Calculated properties

When a slab cut parallel to the (0001) plane of dihafnium selenide (~12 Å thick, outermost Hf replaced by Ti) is calculated with HSE, the theoretical band gap Eg is 0.0 eV.
When tetragonal Pb4SnTe5(001) surface (space group I4/mmm, tetragonal) (16.0-Å-thick slab) is calculated with HSE, the theoretical band gap Eg is 0.9 eV. As measured, Pb0.8Sn0.2Te (alloy, Fm-3m) has a band gap of 0.21 eV (300 K, p-type, near-surface region, from extrapolation of capacitance curve, electrolyte capacitance-voltage).
We ran r²SCAN on tetragonal Be3ZnO4(100) surface (space group I-42m, tetragonal) (4.0-Å-thick slab) (remark: doubtful: the cells may differ in a second way, such as a distortion that only some of them made, so their differences needn't come from the stated change) and found that its theoretical band gap Eg is 1.1 eV.
When the (11-20) surface of Hf3ZrC2Sn2 (space group P3m1) (8.3 Å film) is calculated with r²SCAN, the theoretical band gap Eg is 0.0 eV.
We ran PBEsol+DMFT on orthorhombic Ti5MoMn6(001) surface (space group Immm, orthorhombic) (12.5-Å-thick slab) and found that its theoretical band gap Eg is 0.0 eV.
When tetragonal YCo4Sn6(001) surface (space group I-42m, tetragonal) (4.6-Å-thick slab) is calculated with HSE, the theoretical band gap Eg is 0.0 eV.
We ran HSE on orthorhombic Y2S2Se (space group Immm, orthorhombic) and found that its theoretical band gap Eg is 2.8 eV.
We ran HSE06+D3(BJ) on an ultrathin sheet of orthorhombic ordered CrTeBr0.5I0.5 (space group Pmm2, orthorhombic) (2-layer slab) and found that its theoretical band gap Eg is 0.0 eV.
We ran HSE on the (010) surface of Sr3Mg2Au3Sn (space group Amm2) (6.7 Å film) and found that its theoretical band gap Eg is 0.0 eV.
When the (010) surface of BaTiO3 (space group C2/c) (10.8 Å film) is calculated with HISS+SOC, the theoretical band gap Eg is 5.8 eV. In experiments on bulk BaTiO3 (P4mm), the band gap is 3.3 eV.
When orthorhombic Ga2AlN2P (space group Imm2, orthorhombic) is calculated with GAM, the theoretical band gap Eg is 0.6 eV.
When rutile-type molybdenum dioxide(110) surface (13.9-Å-thick slab) is calculated with HSE, the theoretical band gap Eg is 0.0 eV.
When AgCu9 (space group C2/m) is calculated with r²SCAN, the theoretical band gap Eg is 0.0 eV.
We ran HSE on the (10-10) surface of NbIrIn (space group P-62m) (13.3 Å film) and found that its theoretical band gap Eg is 0.0 eV.
When orthorhombic ZrCuGe (space group Pnma, orthorhombic) is calculated with HSE, the theoretical band gap Eg is 0.0 eV.
We ran HSE on orthorhombic W2B3(100) surface (space group Imm2, orthorhombic) (7.6-Å-thick slab) and found that its theoretical band gap Eg is 0.0 eV.
When the (11-20) surface of Hf4InGaN2 (space group P-6m2) (8.0 Å film) is calculated with HISS, the theoretical band gap Eg is 0.0 eV.
When triclinic ordered Ta1.25Nb0.75O3 (space group P1, triclinic) is calculated with HSE, the theoretical band gap Eg is 1.0 eV.
We ran HSE on orthorhombic VPd2 (space group Immm, orthorhombic) and found that its theoretical band gap Eg is 0.0 eV.
We ran HISS on monoclinic RbLiZnO2(110) surface (space group C2/m, monoclinic) (12.7-Å-thick slab) and found that its theoretical band gap Eg is 3.5 eV.
We ran r2SCAN+rVV10+SOC on tetragonal SrPtAs (space group I4_1md, tetragonal) and found that its theoretical band gap Eg is 0.0 eV. Experiment gives SrPtAs (P63/mmc) a band gap of 0 eV (a metal, no gap).
When cubic ScAu(110) surface (space group Pm-3m, cubic) (14.2-Å-thick slab) is calculated with HSE, the theoretical band gap Eg is 0.0 eV. Experiment gives bulk ScAu (CsCl type, Pm-3m) a band gap of 0 eV (a metal, no gap).
We ran vdW-DF-cx on tetragonal ScTi4In5 (space group P4/mmm, tetragonal) and found that its theoretical band gap Eg is 0.0 eV.
We ran GGA-PBEsol on hexagonal Co6BSi2 (space group P-62m, hexagonal) and found that its theoretical band gap Eg is 0.0 eV.
When rhombohedral ordered Cd0.6Hg0.4S0.2Te0.8(11-20) surface (space group R3m, rhombohedral) (6.8-Å-thick slab) is calculated with HSE, the theoretical band gap Eg is 1.9 eV.
When orthorhombic Cs2IrOCl5(001) surface (space group Cmcm, orthorhombic) (12.9-Å-thick slab) is calculated with HSE, the theoretical band gap Eg is 2.6 eV.
When tetragonal Ti4Nb4Ir (space group I4/mmm, tetragonal) is calculated with HSEsol, the theoretical band gap Eg is 0.0 eV.
We ran HSE on trigonal BaRhTeO6 (space group P312, trigonal) and found that its theoretical band gap Eg is 0.0 eV.
When monoclinic NbMo2S2Se4 (space group Cm, monoclinic) is calculated with HSE12s, the theoretical band gap Eg is 0.0 eV.
When cubic NbMo3(110) surface (space group Fm-3m, cubic) (4.5-Å-thick slab) is calculated with HSE, the theoretical band gap Eg is 0.0 eV.
When tetragonal Cs4RuO4(100) surface (space group I4/m, tetragonal) (4.3-Å-thick slab) is calculated with HISS (remark: not the ground state), the theoretical band gap Eg is 2.1 eV.
When monoclinic beryllium diphosphide(001) surface (space group P2_1/c, monoclinic) (10.3-Å-thick slab) is calculated with HSEsol, the theoretical band gap Eg is 0.8 eV.